Experiment gives TiNiSi (Pnma) a volume of 13.19 Å³/atom (diffraction). Within DFT-PBE, TiNiSi (F-43m) (compare: structure) is found to have an equilibrium volume V_0 (GGA-PBE) of 14.46 Å³ per atom and a PBE formation energy of -0.767 eV/atom.
CsTaTe3 (P63/mmc) (compare: unasked) was studied in DFT-PBE, where its equilibrium volume V_0 (GGA-PBE) equals 38.13 Å³ per atom and its PBE formation energy equals -0.607 eV/atom.
Within DFT-PBE, SrMnCl4 (I41/a) (compare: mixture) is found to have an equilibrium volume V_0 (GGA-PBE) of 26.91 Å³ per atom, a PBE formation energy of -1.817 eV/atom and a max. atomic moment μ_max (PBE) of 4.21 μ_B.
When Zr5Si3 (P63/mcm) is measured, the volume is 18.71 Å³/atom (diffraction) and the formation enthalpy is -138 kcal/mol (298 K). Mn5Si3-type Zr5Si3 (compare: mixture) was studied in DFT-PBE, where its equilibrium volume V_0 (GGA-PBE) equals 19.32 Å³ per atom and its PBE formation energy equals -0.833 eV/atom.